* α-elemental magnesium: PBE+D2 calculated bandgap energy 0.00 eV [experiment: band gap 0 eV (a metal, no gap)]
* MnP-type nickel monosilicide: r2SCAN lowest optical phonon frequency at Γ (imaginary shown as negative) 158.7 cm-1
* Y2MgP2Br2 (R3m): r2SCAN (remark: doubtful) reciprocal of the direction-averaged inverse hole effective mass 1.707 m₀
* SnMoS4 (P-3m1): LDA density of electronic states g(E) within roughly 0.2 eV on either side of the Fermi level 0.233 states/eV per atom
* L10 iron palladium: SCAN calculated bandgap energy 0.00 eV
* Sn2Cd3Pt3 (Pm), uniaxial [001] strain of +3%: PBE cell volume per atom 21.0 Å^3/atom
* NbTaCs2O6 (P4/mmm): RPBE C33 296.8 GPa, C44 108.7 GPa, Poisson's ratio (Voigt–Reuss–Hill average) 0.210, longitudinal acoustic velocity (polycrystalline average) 6.371 km/s, aggregate shear-wave velocity VS 3.858 km/s, Debye temperature from elastic constants 520.6 K
* magnesium aluminium oxide spinel: SevenNet-0 (machine-learned potential) cell volume per atom 9.7 Å^3/atom [experiment: volume 9.87 Å³/atom (diffraction)]
* LuLa4Sc3Si4 (C2/m), -0.5% uniaxial strain along [001]: PBEsol cell parameter a 6.101 Å, cell length b 15.97 Å, lattice constant c 6.068 Å, mass density 5.494 g/cm3, average nearest-neighbor distance ⟨dNN⟩ 2.962 Å, min. Sc–1NN distance 2.859 Å
* Ni3PtGe4 (P4/mmm), at 10 GPa: RPBE density of electronic states g(E) within roughly 0.2 eV on either side of the Fermi level 0.536 states/eV per atom
* Si2GeSn (R3m): PBE cell volume per atom 24.9 Å^3/atom
* InSc5N6 (P2/m): r2SCAN E_f -1.80 eV per atom
* 6H-carborundum (P6_3mc), biaxial ε∥ = +4.5%, (0001) plane: GLLB-SC conduction-band effective mass 0.42 m₀ [experiment: unstrained SiC (6H, P63mc): electron mass 0.61 m_e]
* CaV2O6 (calcium metavanadate) (C2/m): PBE calculated bandgap energy 2.80 eV
* pyrargyrite (Ag3SbS3) (R3c), at 0.5 GPa: PBE conduction-band effective mass 0.43 m₀
* Sn3GeO8 (P3m1): PBE conduction-band effective mass 0.25 m₀
* Y3Sc2InN6 (Cm): SevenNet-l3i5 (machine-learned potential) K0 164 GPa
* MoNiP2 (P-3m1): PBEsol cell volume per atom 13.1 Å^3/atom
* Si3C2Ge (Imm2): LDA density of electronic states g(E) within roughly 0.2 eV on either side of the Fermi level 0.133 states/eV per atom
* VLaNaO4 (I4mm): vdW-DF-C09 density of electronic states g(E) within roughly 0.2 eV on either side of the Fermi level 0.493 states/eV per atom, spin polarization near EF 86.34 %, largest on-site spin moment 0.663 Bohr magnetons
* V2CrInO8 (C2/m), biaxial ε∥ = -1%, (001) plane: PET-OMat-S (machine-learned potential) cell volume per atom 13.1 Å^3/atom
* Mg2Co (P-3m1): PET-OMat-S (machine-learned potential) isotropic shear modulus μ (Hill approximation) 14.06 GPa, Young's modulus (Voigt–Reuss–Hill average) 38.88 GPa, C11 93.81 GPa, C12 50.85 GPa, C13 21.87 GPa, C33 120.4 GPa
* ScLaGe (I4/mmm): PBE density of electronic states g(E) within roughly 0.2 eV on either side of the Fermi level 1.342 states/eV per atom
* SbTaBi2Br2 (P-6m2): PBE+D3(BJ) cell volume per atom 25.6 Å^3/atom
* Ge4SSe3 (Pm), biaxial ε∥ = -2.4%, (001) plane: GLLB-SC (remark: doubtful: the k-points may have missed a band edge, or a crossing of bands) conduction-band effective mass 0.23 m₀
* NiMnSSe (Pmc2_1), uniaxial [100] strain of +0.5%: PBEsol cell parameter a 3.743 Å, cell length b 5.585 Å, lattice constant c 6.507 Å, mass density 5.485 g/cm3, average nearest-neighbor distance ⟨dNN⟩ 2.209 Å, min. Se–1NN distance 2.349 Å
* Al3In3Sc2N8 (Cmm2): PBE calculated bandgap energy 1.55 eV
* KYSn2O6 (Amm2), at 2.5 GPa: HSE06@PBE calculated Eg (direct) 4.199 eV
* Mo3WSSe7, two-dimensional crystal, -1% equibiaxial in-plane strain: r2SCAN (remark: doubtful) E_vac − E_VBM 5.59 eV
* CoFe2O4 (cobalt ferrite) (Fd-3m), biaxial ε∥ = +1%, (001) plane: PBEsol mass density 6.018 g/cm3, average nearest-neighbor distance ⟨dNN⟩ 1.899 Å, min. Co–1NN distance 1.891 Å, first-shell Co bond distance (max.) 1.891 Å, strain along the (001) plane normal -1.459 % [experiment: unstrained CoFe2O4 (spinel, Fd-3m): density 5.29 g/cm³ (X-ray density)]
* Ga4SeS3, sheet, -1.6% uniaxial strain in its plane, at right angles to a shortest lattice vector: r2SCAN+D3(BJ) strain energy per atom 2.125 meV/atom, in-plane uniaxial stress (+ tensile, − compressive) -1.347 N/m
* Mg2TiGeS6 (R3): MACE-MPA-0 (machine-learned potential) cell volume per atom 19.5 Å^3/atom